Crystal	Space group	System	experimental value	Method	Calculated smallest direct gap [eV]
WSSe	R3m	-	WSSe (alloy, P63/mmc): optical gap = 1.77 eV (1 layer, micro-photoluminescence peak)	GW (G0W0@PBE)	2.244
ceria (CeO<sub>2</sub>)	-	+1.5% (111) biaxial strain	unstrained CeO2 (fluorite, Fm-3m): smallest direct gap = 3.37 eV (powder, diffuse reflectance)	HSE06	3.696
lead titanium oxide (PbTiO<sub>3</sub>)	#99	+1.2% (001) biaxial strain	-	vdW-DF-C09	1.705
Ge<sub>5</sub>Si<sub>7</sub>	#8	-1% (001) biaxial strain	-	HSE06@PBE	1.282